DFT results

hybrid DFT (HSE06) predicts that YAlF6 [Fm-3m] (+3% (001) biaxial strain, out-of-plane dimension fixed) has a computed Eg of 9.21 eV.
DFT (r2SCAN) predicts that Pt7Ni2 [P-31m] has an electronic density of states near the Fermi level (within about 0.2 eV) of 0.872 states/eV per atom, a spin polarization around the Fermi energy of -27.26 % and a maximum local spin moment of 1.226 μ_B.
hybrid DFT (HSE06) predicts that Al5C3N [P63mc] (uniaxial strain ∥ [11-20]: +0.5%) has a computed Eg^dir of 2.548 eV.
DFT (PBEsol) gives In2SbPS6 [Pmn21] (remark: without LO-TO splitting) a highest Γ-point phonon frequency of 470 cm-1.
When Ge0.8Si0.2 (diamond, random alloy, Fd-3m) is measured, the band gap is 0.85 eV (300 K). rev-vdW-DF2 gives ordered Ge0.8Si0.2 [C2/m] a computed Eg of 0.34 eV.
hybrid DFT (HSE06) gives Ca2CdZnSe2S2 [C2] a bulk modulus B of 46 GPa.
hybrid DFT (HSE06) predicts that RbScZnBr4Cl2 [C2] has a mean bond length at the Br site for 2-fold coordination of 2.641 angstrom and a mean bond length at the Cl site for 2-fold coordination of 2.500 angstrom.
Experiment gives unstrained Sr2In2O5 (Ima2) a volume of 15.46 Å³/atom (diffraction). DFT (PBEsol) gives brownmillerite-type Sr2In2O5 (uniaxial strain ∥ [100]: +1.6%) a volume per atom of 15.5 Å^3/atom.
DFT (PBEsol) gives Na2CuAsS4 [I-42m] a volume per atom of 22.4 Å^3/atom.
hybrid DFT (HSE06) predicts that MoCu2Ni [P4/mmm] (in the MoRu2Ni lattice) (remark: without LO-TO splitting) has a highest Γ-point phonon frequency of 250 cm-1.
hybrid DFT (HSE06) predicts that RhPt2Zn [Cmmm] ((001) biaxial strain, ε = -1.5%) (remark: without LO-TO splitting) has a highest Γ-point phonon frequency of 243 cm-1.
SevenNet-0 (machine-learned potential) gives CaMgIn2 [Fm-3m] a lowest zone-centre optic mode frequency (negative when imaginary) of 61.09 cm-1.
SOGGA predicts that In4AlAsP4 [R3m] has a volume per atom of 24.6 Å^3/atom.
PET-OMAD-S (machine-learned potential) predicts that Cd2Sn2S3Se [R3m] (remark: without LO-TO splitting) has a highest Γ-point phonon frequency of 234 cm-1.
PET-OMat-S (machine-learned potential) predicts that Au4Si [I-42m] (-4.5% [110] uniaxial strain, lateral dimensions fixed) (remark: without LO-TO splitting) has a highest Γ-point phonon frequency of 324 cm-1.
evGW0@r²SCAN gives In4Ga2P3As3 [P3m1] (at 1 GPa) a computed Eg^dir of 0.933 eV.